Calculated properties

DFT (r2SCAN) run on trigonal BaTiV₂O₈ (P3̄m1) finished: ε(0) = 20.1
r2SCAN+U and HSE06 run on tetragonal BaSrMnO₄ (I4mm) finished: ε(0) = 33.1
DFT (r2SCAN) run on rhombohedral KScS₂ (R3̄m) finished: ε(0) = 13.0
DFT (r2SCAN) run on rhombohedral diiridium trisulfide (R3̄c) finished: ε(0) = 16.9
DFT (r2SCAN) run on hexagonal Bi(BF₄)₃ (P6₃/m) finished: ε(0) = 9.0
r2SCAN and r2SCAN+rVV10 run on orthorhombic Rb₃NbS₄ (Pnma) finished: ε(0) = 7.3
DFT (r2SCAN) run on monoclinic SrCdB₂O₅ (C2/c) finished: ε(0) = 8.9
r2SCAN+U run on Mg2Mo3O8 (P63mc) finished: ε(0) = 11.3
r2SCAN and r2SCAN+rVV10 run on AgGaTeS (Cc) finished: ε(0) = 10.8
r2SCAN+U and HSE06 run on Ti2(SO4)3 (P-1) finished: ε(0) = 7.4
PBEsol+U run on Ca2PtRhO6 (C2/m) finished: ε(0) = 19.5
DFT (r2SCAN) run on phenacite-type dilithium tungstate finished: ε(0) = 5.0 [measured: static permittivity = 5.5 (polycrystal, microwave measurement at 15.7 GHz)]
DFT (r2SCAN) run on orthorhombic Li₃Sr₂TaN₄ (Pnnm) finished: ε(0) = 16.0
DFT (r2SCAN) run on monoclinic yttrium orthoniobate (P2/c) finished: ε(0) = 16.6
r2SCAN and r2SCAN+rVV10 run on monoclinic BaAu₂GeSe₂S₂ (C2) finished: ε(0) = 12.4
DFT (r2SCAN) run on monoclinic CaAgScSe₃ (P2₁/m) finished: ε(0) = 19.8